DFT results

compound & symmetry & case & method & remark & result & observed \\
\hline
Ag$_{2}$HfI$_{6}$ & R$\bar{3}$, no. 148 & - & PET-OMat-S+D3(BJ) (machine-learned potential) & - & incompressibility 18 GPa & - \\
indium antimonide & I4/m, no. 87 & - & HSE06 & - & E$_{form}$ 0.05 eV/atom & InSb (F-43m): formation enthalpy = -30.5 kJ/mol, or -0.158 eV/atom \\
YZrF6 & Fm-3m & - & LDA & - & V/N 18.5 Å^3/atom & - \\
HfZrTiS₆ & P3m1 & +1.5% uniaxial strain along [11-20] & rVV10 & - & V/N 22.1 Å^3/atom & - \\
Ag$_{2}$VPO$_{6}$ & C2/m, no. 12 & +2% biaxial strain in the (010) plane, other dimensions held & r²SCAN & - & orientationally averaged electronic relative permittivity ε$_{r}$,∞ 4.426; directionally averaged long-wavelength refractive index 2.104 & - \\
Bi$_{2}$O$_{2}$ClBr & P4mm, no. 99 & - & PBEsol & - & lowest optical-branch frequency at the BZ center (negative for an imaginary mode) 68.09 cm^-1; orientationally averaged electronic relative permittivity ε$_{r}$,∞ 6.497; directionally averaged long-wavelength refractive index 2.549; birefringence Δn (n$_{e}$ − n$_{o}$) -0.354 & - \\
Na2InGaH4 & Amm2 & - & HSE06 & - & calculated energy gap 1.59 eV & - \\
Ga$_{3}$AlP$_{2}$Sb$_{2}$ & Cmm2, no. 35 & +4.5% uniaxial strain along [001] & B3LYP & - & calculated energy gap 0.93 eV & - \\
PdCu2Ga & P4/mmm & - & HSE06 & doubtful: differences from other cells or methods may come from unequal k-meshes, smearings or other settings & lowest optical-branch frequency at the BZ center (negative for an imaginary mode) 126.0 cm^-1 & - \\
Al2B & P-3m1 & on the lattice of Al2C & HSE06+D3(BJ) & - & lowest optical-branch frequency at the BZ center (negative for an imaginary mode) 279.7 cm^-1 & - \\
ordered AgIn$_{0.5}$Ga$_{0.5}$ & P4/mmm, no. 123 & on the lattice of Mg2InGa & SG4 & doubtful & mean Fermi velocity ⟨v$_{F}$⟩ 10.14 10⁵ m/s & - \\
HfV$_{2}$WO$_{10}$ & P4, no. 75 & - & r²SCAN+rVV10 & - & V/N 12.9 Å^3/atom & - \\